DFT results

Cl₃GeRb (100) in P2₁/m, 5.5 Å film
functional: HSE06@PBE
theoretical electronic band gap: 4.9 eV
expt.: bulk Cl3GeRb (P21/m): optical gap = 3.9 eV (powder, UV-visible absorption edge)